Calculated properties

monoclinic Ca₂CrPO₇ (space group No. 8), neutral oxygen monovacancy (site 2 of 5), 33-atom supercell | HISS | theoretical HOMO-LUMO energy gap ΔEHL: 3.163 eV | total magnetization of the cell: 3 Bohr magnetons | highest spin magnetic moment among all atomic sites: 1.125 Bohr magnetons
orthorhombic CaPd₃Au (space group No. 74), neutral interstitial gold, 30-atom supercell | r²SCAN | average DOS within approximately ±0.4 eV of the Fermi level: 0.514 states/eV per atom
monoclinic InGa₄P₄As (space group No. 8), (010) face, 3.9 Å thick | HSE | γ_surf: 0.6 J/m^2
rhombohedral Au₆Cu₇ (space group No. 166), (101̄1) face, 8.4 Å thick | EAM (force field) | γ_surf: 1.4 J/m^2
rhombohedral K₂MnGeF₆ (space group No. 148) | GGA-PBEsol | lattice parameter a: 6.052 Å | unit-cell edge length c: 14.56 Å | crystal density: 3.450 g/cm³ | mean nearest-neighbour distance: 2.224 Å | closest atom–atom distance: 2.093 Å
rhombohedral Ba₂BiTaO₆, yttrium atom occupying a tantalum lattice site, on 1 of 4 sublattice sites | HSE (remark: doubtful) | total magnetization of the cell: 2 Bohr magnetons
rhombohedral MgCdTe₂ (space group No. 160), (112̄0) face, 6.9 Å thick | PET-OMat-S (machine-learned potential) | γ_surf: 0.3 J/m^2
trigonal Zr₃Re₈Al (space group No. 156) | MACE-MPA-0 (machine-learned potential) | elastic stiffness c44: 58.96 GPa | highest zone-center phonon frequency of the computed cell: 231.2 1/cm | Poisson's ratio (Voigt–Reuss–Hill average): 0.372 | longitudinal wave speed cL in a polycrystal: 4.986 km s⁻¹ | isotropic aggregate VS: 2.252 km s⁻¹ | Debye temperature from elastic constants: 293.4 K
orthorhombic LaCo₂AsN (space group No. 63) | WC | theoretical energy band gap: 0.0 eV; vs measured: band gap = 0 eV (metallic, no gap)
rhombohedral YNiO₃ (space group No. 167) | GGA-PBEsol | average DOS within approximately ±0.4 eV of the Fermi level: 0.361 states/eV per atom | highest spin magnetic moment among all atomic sites: 0.003 Bohr magnetons | spin polarisation in the vicinity of the Fermi level: -12.32 %; vs measured: YNiO3 (monoclinic perovskite, P21/c): ordered moment = 0.7 μB (for Ni, Ni4+ site of charge-disproportionated structure)
monoclinic Cu₂MgZnP₄O₁₄ (space group No. 5) | GGA-PBEsol | E_f: -2.0 eV per atom
tetragonal ScMnGe (space group No. 139), (001) face, 13.4 Å thick | r²SCAN | average DOS within approximately ±0.2 eV of the Fermi level: 0.858 states/eV per atom | spin polarisation in the vicinity of the Fermi level: -42.90 % | highest spin magnetic moment among all atomic sites: 3.637 Bohr magnetons
K4OBr2 (space group I4/mmm), (100) surface, 5.1 Å film | vdW-DF2 | ionization energy: 3.2 eV
hexagonal ZrTiB₄ (space group No. 191), (112̄0) face, 9.3 Å thick | GGA-PBEsol | γ_surf: 4.1 J/m^2
tetragonal TaRuRhGe (space group No. 119), (100) face, 8.0 Å thick | r²SCAN | average DOS within approximately ±0.2 eV of the Fermi level: 0.705 states/eV per atom
tetragonal ScRuFe₂C (space group No. 123), neutral ruthenium monovacancy, 30-atom supercell, elemental reference states | PET-OMat-S (machine-learned potential) | E_f: 1.0 eV
cubic PdAgZn₂ (space group No. 225), (110) face, 10.8 Å thick | MACE-MPA-0 (machine-learned potential) | γ_surf: 0.9 J/m^2
SnGe3 (space group R3m), neutral Sn interstitial, 32-atom cell | r²SCAN | average DOS within approximately ±0.4 eV of the Fermi level: 0.146 states/eV per atom
PrIrGe (space group Pnma), (010) surface, 4.4 Å film | PBEsol+SOC | work function Φ: 3.4 eV
monoclinic Ag₈Zn₂Ga (space group No. 12) | r2SCAN+SOC | average DOS within approximately ±0.4 eV of the Fermi level: 0.262 states/eV per atom
monoclinic La₃Pt₃InGaSn (space group No. 6) | HSE | average DOS within approximately ±0.4 eV of the Fermi level: 0.486 states/eV per atom
trigonal ZrTi₂N₃ (space group No. 164), carbon atom occupying a nitrogen lattice site (site 4 of 4), on 1 of 24 sublattice sites | MACE-MPA-0 (machine-learned potential) | substitutional energy: 1.5 eV
rhombohedral K₃InF₄ (space group No. 160) | GGA-PBEsol | directionally averaged hole effective mass (harmonic mean): 0.936 m₀ | shear modulus (VRH average): 11.19 GPa | Hill-averaged Young's modulus: 29.57 GPa | elastic stiffness c11: 42.69 GPa | elastic stiffness c12: 23.40 GPa | elastic stiffness c13: 18.53 GPa
triclinic ZnInGa₃ (space group No. 1), silver atom occupying a zinc lattice site, on 1 of 5 sublattice sites | r²SCAN | substitutional energy: -0.1 eV
trigonal Nb₂Mo₂Co₃ (space group No. 156) | r²SCAN | crystal density: 9.571 g/cm³ | mean nearest-neighbour distance: 2.481 Å | lattice parameter a: 4.815 Å | unit-cell edge length c: 4.792 Å | average distance between Mo and its 14 nearest neighbours: 2.822 Å | average distance between Nb and its 14 nearest neighbours: 2.832 Å
monoclinic MgZnSiO₄ (space group No. 8) | r²SCAN (remark: doubtful) | directionally averaged hole effective mass (harmonic mean): 3.126 m₀
rhombohedral BaCa₂Mg₂Sn₂ (space group No. 166), (101̄1) face, 4.3 Å thick | mBEEF | average DOS within approximately ±0.2 eV of the Fermi level: 0.511 states/eV per atom
rhombohedral Ti₃TaC₂N₂ (space group No. 166) | HSE (remark: doubtful: it includes the strain energy of another functional's geometry) | E_f: -1.4 eV per atom
Cs3GaAs2 (space group C2/c) | PET-OMat-S (machine-learned potential) | mean atomic volume: 47 Å3/atom; vs measured: Cs3GaAs2 (P21/c): volume = 40.30 Å³/atom (diffraction)
VWTaC3 (space group P3m1) | GGA-PBEsol | average DOS within approximately ±0.4 eV of the Fermi level: 0.478 states/eV per atom
monoclinic Cd₄SnGeO₈ (space group No. 12), neutral interstitial germanium, 28-atom supercell, elemental reference states | r2SCAN+rVV10 | E_f: 1.9 eV
tetragonal TiNb (space group No. 129), (001) face, 12.8 Å thick | GGA-PBEsol | average DOS within approximately ±0.2 eV of the Fermi level: 1.439 states/eV per atom